Computed values

With PBEsol, we obtain for Zr4CuPd3Al4 in P2/m a ν<sub>H</sub> of 0.282, an isotropic aggregate V<sub>P</sub> of 5.818 km/s, a polycrystalline shear wave velocity of 3.205 km/s and a Debye temperature from elastic constants of 417.5 K.
Calculations on aluminum niobate in F-43m with BEEF-vdW yield a ν<sub>H</sub> of 0.397, an isotropic aggregate V<sub>P</sub> of 7.518 km/s, a polycrystalline shear wave velocity of 3.102 km/s and a Debye temperature from elastic constants of 361.8 K.
Calculations on Ag<sub>2</sub>AuZr in Pmm2 with PBEsol yield a ν<sub>H</sub> of 0.377, an isotropic aggregate V<sub>P</sub> of 3.876 km/s, a polycrystalline shear wave velocity of 1.724 km/s and a Debye temperature from elastic constants of 221.0 K.
With vdW-DF, we obtain for AgCu<sub>4</sub>Ta in F-43m a ν<sub>H</sub> of 0.289, an isotropic aggregate V<sub>P</sub> of 4.674 km/s, a polycrystalline shear wave velocity of 2.547 km/s and a Debye temperature from elastic constants of 349.4 K.
With HSE06, we obtain for CdPd<sub>4</sub>Sc in F-43m a ν<sub>H</sub> of 0.338, an isotropic aggregate V<sub>P</sub> of 4.639 km/s, a polycrystalline shear wave velocity of 2.297 km/s and a Debye temperature from elastic constants of 297.9 K.
Calculations on Mg<sub>6</sub>NPSb<sub>2</sub> in Fm-3m with GAM yield a ν<sub>H</sub> of 0.225, an isotropic aggregate V<sub>P</sub> of 5.493 km/s, a polycrystalline shear wave velocity of 3.274 km/s and a Debye temperature from elastic constants of 399.1 K.
As measured, ZrC (Fm-3m) has a Poisson's ratio of 0.2 (single crystal, 298 K), a longitudinal speed of sound of 8.24 km/s (298 K) and a Debye temperature of 649 K (calorimetric, per gram-atom of alloy, low-temperature heat capacity). With r²SCAN, we obtain for rock-salt ZrC in Fm-3m a ν<sub>H</sub> of 0.200, an isotropic aggregate V<sub>P</sub> of 8.395 km/s, a polycrystalline shear wave velocity of 5.142 km/s and a Debye temperature from elastic constants of 717.2 K.
Calculations on CMoSiW in Pmm2 with PBEsol yield a ν<sub>H</sub> of 0.315, an isotropic aggregate V<sub>P</sub> of 6.287 km/s, a polycrystalline shear wave velocity of 3.269 km/s and a Debye temperature from elastic constants of 466.9 K.
Calculations on B3 beryllium selenide with PET-OMAD-S (machine-learned potential) yield a ν<sub>H</sub> of 0.223, an isotropic aggregate V<sub>P</sub> of 5.771 km/s, a polycrystalline shear wave velocity of 3.444 km/s and a Debye temperature from elastic constants of 442.4 K.
Calculations on Cu3SbS4 in P-43m with PBEsol yield a ν<sub>H</sub> of 0.359, an isotropic aggregate V<sub>P</sub> of 4.901 km/s, a polycrystalline shear wave velocity of 2.297 km/s and a Debye temperature from elastic constants of 288.5 K.
With PBEsol, we obtain for TaRuIrRh in Pmmm a ν<sub>H</sub> of 0.262, an isotropic aggregate V<sub>P</sub> of 5.796 km/s, a polycrystalline shear wave velocity of 3.291 km/s and a Debye temperature from elastic constants of 447.9 K.
With PBEsol, we obtain for cubic BaNbO<sub>3</sub> a ν<sub>H</sub> of 0.280, an isotropic aggregate V<sub>P</sub> of 6.817 km/s, a polycrystalline shear wave velocity of 3.767 km/s and a Debye temperature from elastic constants of 523.8 K.
With LDA, we obtain for Ba<sub>2</sub>MgO<sub>6</sub>Te in Fm-3m a ν<sub>H</sub> of 0.239, an isotropic aggregate V<sub>P</sub> of 6.125 km/s, a polycrystalline shear wave velocity of 3.588 km/s and a Debye temperature from elastic constants of 505.1 K.
In the lab, BaF2 (Fm-3m) shows a Poisson's ratio of 0.31 (fluorite), a longitudinal speed of sound of 4.35 km/s (fluorite, polycrystal), a transverse speed of sound of 2.28 km/s (fluorite, polycrystal) and a Debye temperature of 282 K (from elastic constants, ultrasonic elastic constants at low temperature). Calculations on cubic barium fluoride in Fm-3m (started as C2/m) with PET-OMAD-S (machine-learned potential) yield a ν<sub>H</sub> of 0.345, an isotropic aggregate V<sub>P</sub> of 4.324 km/s, a polycrystalline shear wave velocity of 2.104 km/s and a Debye temperature from elastic constants of 261.8 K.
Calculations on Cd<sub>6</sub>NSi<sub>2</sub> in Fm-3m with PBEsol yield a ν<sub>H</sub> of 0.438, an isotropic aggregate V<sub>P</sub> of 3.565 km/s, a polycrystalline shear wave velocity of 1.184 km/s and a Debye temperature from elastic constants of 150.9 K.
Calculations on Hf<sub>3</sub>MoN in Pm-3m with PBEsol yield a ν<sub>H</sub> of 0.301, an isotropic aggregate V<sub>P</sub> of 4.865 km/s, a polycrystalline shear wave velocity of 2.597 km/s and a Debye temperature from elastic constants of 338.2 K.
With PBEsol, we obtain for TaNi5 in F-43m a ν<sub>H</sub> of 0.292, an isotropic aggregate V<sub>P</sub> of 5.956 km/s, a polycrystalline shear wave velocity of 3.227 km/s and a Debye temperature from elastic constants of 475.7 K.
Calculations on Gd2La2O3N in Pm with r²SCAN yield a ν<sub>H</sub> of 0.254, an isotropic aggregate V<sub>P</sub> of 5.423 km/s, a polycrystalline shear wave velocity of 3.114 km/s and a Debye temperature from elastic constants of 408.5 K.
Calculations on ZrRu2Ge in Fm-3m with PBEsol yield a ν<sub>H</sub> of 0.306, an isotropic aggregate V<sub>P</sub> of 6.002 km/s, a polycrystalline shear wave velocity of 3.175 km/s and a Debye temperature from elastic constants of 428.5 K.
Calculations on CaCu4Tl in F-43m with HSE06 yield a ν<sub>H</sub> of 0.311, an isotropic aggregate V<sub>P</sub> of 3.781 km/s, a polycrystalline shear wave velocity of 1.981 km/s and a Debye temperature from elastic constants of 259.8 K.
With PBEsol, we obtain for Al<sub>2</sub>OSc<sub>6</sub> in Fm-3m a ν<sub>H</sub> of 0.240, an isotropic aggregate V<sub>P</sub> of 6.782 km/s, a polycrystalline shear wave velocity of 3.966 km/s and a Debye temperature from elastic constants of 494.3 K.
With r²SCAN, we obtain for NaCl-type calcium telluride a ν<sub>H</sub> of 0.230, an isotropic aggregate V<sub>P</sub> of 4.201 km/s, a polycrystalline shear wave velocity of 2.488 km/s and a Debye temperature from elastic constants of 256.8 K.
Calculations on CuInMgRh in Pmmm with PBEsol yield a ν<sub>H</sub> of 0.366, an isotropic aggregate V<sub>P</sub> of 4.565 km/s, a polycrystalline shear wave velocity of 2.099 km/s and a Debye temperature from elastic constants of 282.7 K.
With HSEsol+SOC, we obtain for OTiZr<sub>3</sub> in Pm-3m a ν<sub>H</sub> of 0.249, an isotropic aggregate V<sub>P</sub> of 6.474 km/s, a polycrystalline shear wave velocity of 3.742 km/s and a Debye temperature from elastic constants of 477.3 K.